Calculated properties

formula & space group & system & method & result & experiment \\
\hline
Cu₂Mg & P6₃/mmc & - & PET-OMat-S (machine-learned potential) & ΔEf -0.14 eV atom⁻¹ & Cu2Mg (Fd-3m): formation enthalpy -34.79 kJ/mol (powder, solution calorimetry in liquid aluminium) \\
La6GeAs3S2 & P-1 & Si substituting for As (site 2 of 2), 1 in 9 & DFT (r2SCAN) & energy of substitution 2.39 eV & - \\
Cd₃MgSTe₃ & R3m & (11-20) slab, d_slab = 4.5 Å & HISS & calculated direct gap Eg,dir 3.363 eV & - \\
ordered GaAs₀.₇₅Sb₀.₂₅ & I-42m & lead on the gallium site, site fraction 1/20 & hybrid DFT (HSE06) & calculated largest spacing between adjacent energy levels near the Fermi level 0.611 eV; calculated gap between the highest occupied and lowest unoccupied levels 0.000 eV & GaAs0.75Sb0.25 (alloy, F-43m): band gap 1.08 eV (film, 300 K, photoemission) \\
CrMo₇N₈ & P3m1 & tungsten on the molybdenum site (site 3 of 3), site fraction 1/14 & DFT (LDA) & electronic density of states near the Fermi level (within about 0.4 eV) 0.428 states/eV per atom & - \\
TiHf₃S₄Se₄ & - & ultrathin sheet & HISS & calculated largest spacing between adjacent energy levels near the Fermi level 1.541 eV; calculated gap between the highest occupied and lowest unoccupied levels 1.541 eV & - \\
ordered LaIn₀.₅Ga₀.₅ & P4/mmm & (110) slab, d_slab = 8.0 Å & hybrid DFT (HSE06) & electronic density of states near the Fermi level (within about 0.2 eV) 0.898 states/eV per atom & - \\
ordered Cd₀.₇₅Zn₀.₂₅Te & I-42m & gallium on the cadmium site (site 1 of 2), site fraction 1/12 & hybrid DFT (HSE06) & calculated largest spacing between adjacent energy levels near the Fermi level 1.054 eV; calculated gap between the highest occupied and lowest unoccupied levels 0.000 eV & - \\
SnPbSSe & R3m & (11-20) slab, d_slab = 10.5 Å & hybrid DFT (HSE06) & average distance from each atom to its closest neighbor 2.678 Å; extent of the slab's atomic coordinates along the surface normal 8.430 Å; minimum nearest-neighbour distance 2.445 Å & - \\
CeKSe₄ & P4/nbm & (100) slab, d_slab = 12.5 Å & PET-OMat-S (machine-learned potential) & specific surface energy 0.42 J/m² & - \\
AgPt₄ & C2/m & - & DFT-PBEsol & bulk modulus B0 246 GPa & - \\
Al₂CoTi & R3m & (11-20) slab, d_slab = 7.1 Å & MACE-MPA-0 (machine-learned potential) & specific surface energy 1.40 J/m² & - \\